SevenNet-0+D3(BJ) (machine-learned potential) run on triclinic Ga2MgSe3Te (P1, triclinic), +1.5% uniaxial strain parallel to [010] finished: atomic volume = 26.1 Å³ per atom
HSEsol run on 2H-tungsten diselenide (P63/mmc, hexagonal), -0.5% uniaxial strain parallel to [11-20] finished: theoretical band gap = 1.44 eV [experimental value: unstrained WSe2 (layer-type, P63/mmc): band gap = 1.2 eV]
DFT-LDA run on hexagonal Rb-Zn compound RbZn5 (P6/mmm, hexagonal) finished: density of states within about 0.2 eV of the Fermi energy = 0.419 states/eV per atom
evGW@r²SCAN run on tetragonal GeSiO4 (I41md, tetragonal), -1% uniaxial strain parallel to [110] finished: theoretical minimum direct band gap = 6.763 eV
r²SCAN+rVV10 run on Rh2NiCu4 (I4/mmm) finished: atomic volume = 13.3 Å³ per atom
HSE run on tetragonal Mg2AgGaTe4 (magnesium silver gallium telluride) (I-42m, tetragonal), +3% uniaxial strain parallel to [001] finished: a-axis length = 6.367 angstrom, c lattice constant = 12.85 angstrom, D_calc = 4.695 g cm⁻³, mean nearest-neighbor separation = 2.706 angstrom, shortest center-to-vertex distance in the Mg coordination polyhedron = 2.800 angstrom, maximum first-shell bond length around magnesium = 2.800 angstrom
r²SCAN run on ScInGa2N4 (Cm) finished: atomic volume = 10.8 Å³ per atom
EAM (force field) run on tetragonal Co-Au compound CoAu3 (P4/mmm, tetragonal) (remark: not the ground state) finished: arithmetic mean of the Voigt and Reuss shear moduli = 37.68 GPa, Hill Young's modulus E_H = 105.5 GPa, elastic stiffness c11 = 236.4 GPa, elastic stiffness c12 = 132.8 GPa, elastic stiffness c13 = 162.0 GPa, elastic stiffness c33 = 190.4 GPa
HSE run on orthorhombic AuIn4SbAs4 (Imm2, orthorhombic) (remark: doubtful) finished: mixing enthalpy with respect to Imm2 In4AuSb5 and Imm2 In4AuAs5 = -23.68 meV atom⁻¹
GGA-PBEsol run on trigonal B2Al4P3As3 (P3m1, trigonal) finished: elastic stiffness c33 = 232.9 GPa, elastic stiffness c44 = 36.92 GPa, Poisson's ratio ν_H in the Hill approximation = 0.274, theoretical Vickers hardness (H_v, empirical model) = 7.128 GPa, polycrystalline longitudinal elastic wave velocity v_l = 6.734 km/s, transverse sound velocity v_t of the polycrystalline aggregate = 3.758 km/s
HSE run on SrMgAgSn2 (I-4m2) (remark: doubtful: it includes the strain energy of another functional's geometry) finished: ΔE_f = -0.45 eV/atom
HSE run on cubic Mo-Co-Cu compound Mo6CoCu (Pm-3, cubic) finished: density of states within about 0.2 eV of the Fermi energy = 0.638 states/eV per atom, DOS spin polarization near E_F = -0.47 %
r²SCAN run on tetragonal Mg4ZnSe2Te3 (I-4m2, tetragonal) (remark: doubtful: two programs disagree under PBEsol) finished: c lattice constant = 30.90 angstrom
r²SCAN+rVV10 run on 2H-tungsten disulfide, +2.25% uniaxial strain parallel to [11-20] finished: atomic volume = 18.3 Å³ per atom [experimental value: unstrained WS2 (P63/mmc): volume = 17.68 Å³/atom (diffraction)]
GGA-PBEsol run on LaAg2Al (Fm-3m) finished: theoretical band gap = 0.00 eV
HSE run on tetragonal Co-Pt-Ni compound CoPt4Ni (P4/mmm, tetragonal), +2.25% uniaxial strain parallel to [100] finished: theoretical band gap = 0.00 eV
GGA-PBEsol run on SrCaIr2Fe2Si4 (C222), on the lattice of SrCaIr2Fe2Ge4 (remark: without LO-TO splitting) finished: highest optical phonon frequency at Γ = 433 1/cm
AM05 run on tetragonal Ta-Cu-Al compound TaCu5Al4 (P4/mmm, tetragonal) finished: atomic volume = 13.2 Å³ per atom
HSE run on Sn5C3Ge2 (I-4m2) finished: atomic volume = 20.3 Å³ per atom
r²SCAN run on cubic W-Mo compound WMo (Fd-3m, cubic) finished: resistivity ρ at 300 K = 6.1 μΩ·cm
PET-OMat-S (machine-learned potential) run on monoclinic Cu-In compound Cu5In (C2/m, monoclinic) (remark: without LO-TO splitting) finished: highest optical phonon frequency at Γ = 227 1/cm
PET-OMat-S+D3(BJ) (machine-learned potential) run on monoclinic Pt4La4IBr3 (Cm, monoclinic) finished: K_0 = 29 GPa
MS-B86bl run on scheelite-type sodium bismuth tungstate (I-4, tetragonal) finished: theoretical minimum direct band gap = 3.539 eV [experimental value: NaBiW2O8 (alloy, I41/a): band gap = 3.47 eV (optical absorption)]
PET-OMAD-S (machine-learned potential) run on trigonal TiSi3C4 (P3m1, trigonal) finished: lowest Γ-point phonon frequency excluding acoustic modes (imaginary reported as negative) = 115.8 1/cm, mean κ_lat (T = 300 K) = 130.8 W m⁻¹ K⁻¹, κ_L (⊥ c, 300 K) = 166.6 W m⁻¹ K⁻¹, phonon thermal conductivity along the c-axis at 300 K = 59.04 W m⁻¹ K⁻¹, lattice thermal conductivity (κ_xx + κ_yy + κ_zz)/3 at 300 K with one isotope per element = 147.1 W m⁻¹ K⁻¹
GGA-PBEsol run on monoclinic RbAlTe2 (rubidium aluminum telluride) (C2/c, monoclinic) finished: atomic volume = 37.3 Å³ per atom
MS-B86bl run on HfAuCu4 (F-43m), at 4 GPa finished: atomic volume = 13.2 Å³ per atom
SevenNet-0 (machine-learned potential) run on CdNbPd2 (P4/mmm) finished: ΔE_f = -0.31 eV/atom
GGA-PBEsol run on α-beryllium oxide finished: atomic volume = 6.9 Å³ per atom [experimental value: volume = 6.90 Å³/atom (diffraction)]
GGA-PBEsol run on monoclinic SrSnS2 (strontium tin sulfide) (Cm, monoclinic), at the lattice parameters of SrSnSe2 finished: theoretical minimum direct band gap = 0.694 eV
HSE06+BSE run on tetragonal GaYO2S (P4mm, tetragonal) finished: n at 589 nm including e–h interaction = 2.287
r²SCAN run on trigonal NbTi5C3N3 (P3m1, trigonal) finished: atomic volume = 10.0 Å³ per atom
PET-MAD-S 1.6+D3(BJ) (machine-learned potential) run on monoclinic SrSF6 (C2, monoclinic) finished: ΔE_f = -2.63 eV/atom